{"formula": "Li₂NiIn", "sg": "F-43m", "xc": "DFT (PBEsol)", "remark": "without LO-TO splitting", "top zone-centre optical mode [cm⁻¹]": 415}
{"formula": "PbCaZnS3", "sg": "Cmcm", "xc": "PET-MAD-S 1.6 (machine-learned potential)", "remark": "without LO-TO splitting", "top zone-centre optical mode [cm⁻¹]": 309}
{"formula": "W₄AuGeC₂", "sg": "P-6m2", "xc": "HSE06 hybrid DFT", "remark": "without LO-TO splitting", "top zone-centre optical mode [cm⁻¹]": 659}
{"formula": "Co2Pd3Ni", "sg": "C2/m", "xc": "MACE-MPA-0 (machine-learned potential)", "remark": "without LO-TO splitting", "top zone-centre optical mode [cm⁻¹]": 210}
{"formula": "Mg2LaZnAs3", "sg": "P63/mmc", "xc": "PET-OMAD-S+D3(BJ) (machine-learned potential)", "remark": "without LO-TO splitting", "top zone-centre optical mode [cm⁻¹]": 345}
{"formula": "Ti₄NbN₄", "sg": "I4/m", "xc": "MACE-MPA-0 (machine-learned potential)", "remark": "without LO-TO splitting", "top zone-centre optical mode [cm⁻¹]": 553}
{"formula": "Mg₂ZrTiIr₂Zn₂", "sg": "P-4m2", "xc": "DFT (PBEsol)", "remark": "without LO-TO splitting", "top zone-centre optical mode [cm⁻¹]": 320}
{"formula": "Ti3WCoAl5", "sg": "P4mm", "xc": "PET-OMat-S (machine-learned potential)", "remark": "without LO-TO splitting", "top zone-centre optical mode [cm⁻¹]": 350}
{"formula": "Pb₂Cd₂SSe₃", "sg": "R3m", "xc": "MACE-MPA-0 (machine-learned potential)", "remark": "without LO-TO splitting", "top zone-centre optical mode [cm⁻¹]": 200}
{"formula": "HfMnIrSn", "sg": "F-43m", "xc": "DFT (PBEsol)", "remark": "without LO-TO splitting", "top zone-centre optical mode [cm⁻¹]": 227}
{"formula": "Ca₂TaPt₄Si₃", "sg": "P-4m2", "xc": "DFT (PBEsol)", "remark": "without LO-TO splitting", "top zone-centre optical mode [cm⁻¹]": 368}
{"formula": "In3GaAs2Sb2", "sg": "Pmm2", "xc": "PET-MAD-S 1.6 (machine-learned potential)", "remark": "without LO-TO splitting", "top zone-centre optical mode [cm⁻¹]": 227}
{"formula": "Ga₂B₄N₃P₃", "sg": "P3m1", "xc": "PET-MAD-S 1.6 (machine-learned potential)", "remark": "without LO-TO splitting", "top zone-centre optical mode [cm⁻¹]": 1201}
{"formula": "ScPtAu₇", "sg": "Imm2", "xc": "SevenNet-0 (machine-learned potential)", "remark": "without LO-TO splitting", "top zone-centre optical mode [cm⁻¹]": 191}
{"formula": "Ag₅Zn₄Al", "sg": "P4/mmm", "xc": "PET-OMAD-S (machine-learned potential)", "remark": "without LO-TO splitting", "top zone-centre optical mode [cm⁻¹]": 238}
{"formula": "K₃Ba₆SbP₂O₃", "sg": "C2/m", "xc": "MACE-MPA-0 (machine-learned potential)", "remark": "without LO-TO splitting", "top zone-centre optical mode [cm⁻¹]": 342}
{"formula": "Mn6ZnSn", "sg": "P-6m2", "xc": "PET-OMat-S (machine-learned potential)", "remark": "not the ground state; without LO-TO splitting", "top zone-centre optical mode [cm⁻¹]": 286}
{"formula": "Hf₂PdSi₂", "sg": "C2/m", "xc": "MACE-MPA-0 (machine-learned potential)", "remark": "without LO-TO splitting", "top zone-centre optical mode [cm⁻¹]": 422}
{"formula": "MgNiGa", "sg": "I4mm", "xc": "PET-OMat-S (machine-learned potential)", "remark": "without LO-TO splitting", "top zone-centre optical mode [cm⁻¹]": 287}
{"formula": "Ga₃InAlN₅", "sg": "R3m", "xc": "PET-OMat-S (machine-learned potential)", "remark": "without LO-TO splitting", "top zone-centre optical mode [cm⁻¹]": 654}
{"formula": "Ti₆MoCu", "sg": "Pmmm", "xc": "EAM (force field)", "remark": "doubtful: it relaxed to a cell whose proportions differ from the given one's by over 8%; without LO-TO splitting", "top zone-centre optical mode [cm⁻¹]": 298}
{"formula": "rock-salt TaC", "sg": "Fm-3m", "xc": "BLYP", "remark": "without LO-TO splitting", "top zone-centre optical mode [cm⁻¹]": 498}
{"formula": "La₃Mg₄Sc", "sg": "P4/mmm", "xc": "SevenNet-l3i5 (machine-learned potential)", "remark": "without LO-TO splitting", "top zone-centre optical mode [cm⁻¹]": 201}
{"formula": "Zr₂CuAu₃", "sg": "P4mm", "xc": "MACE-MPA-0 (machine-learned potential)", "remark": "without LO-TO splitting", "top zone-centre optical mode [cm⁻¹]": 194}
{"formula": "AlBNAs", "sg": "P3m1", "xc": "PET-MAD-S 1.6 (machine-learned potential)", "remark": "without LO-TO splitting", "top zone-centre optical mode [cm⁻¹]": 1131}
{"formula": "GeC", "sg": "P3m1", "xc": "r2SCAN meta-GGA", "remark": "without LO-TO splitting", "top zone-centre optical mode [cm⁻¹]": 784}
{"formula": "C₄H₃N₃", "sg": "Pc", "case": "at 3 GPa", "xc": "HSE06+D3(BJ)", "remark": "without LO-TO splitting", "top zone-centre optical mode [cm⁻¹]": 3316}
{"formula": "CdBe4SSe4", "sg": "R3m", "xc": "PET-OMat-S (machine-learned potential)", "remark": "without LO-TO splitting", "top zone-centre optical mode [cm⁻¹]": 604}
{"formula": "K₃TaSe₄", "sg": "I-42m", "xc": "PET-OMAD-S (machine-learned potential)", "remark": "without LO-TO splitting", "top zone-centre optical mode [cm⁻¹]": 275}
{"formula": "MgMn₃SSe₃", "sg": "P3m1", "xc": "PET-OMat-S (machine-learned potential)", "remark": "without LO-TO splitting", "top zone-centre optical mode [cm⁻¹]": 301}
{"formula": "CO₂", "sg": "Cmce", "case": "at 0.5 GPa", "xc": "optB86b-vdW", "remark": "without LO-TO splitting", "top zone-centre optical mode [cm⁻¹]": 2351, "lab value": "CO2 (alpha-CO2 (cubic), Pa-3): highest zone-centre phonon = 2344 cm⁻¹ (film, 65 K, infrared transmission spectroscopy)"}
{"formula": "Mg₂Hg₄Se₄TeS", "sg": "Cm", "xc": "PET-OMat-S (machine-learned potential)", "remark": "without LO-TO splitting", "top zone-centre optical mode [cm⁻¹]": 319}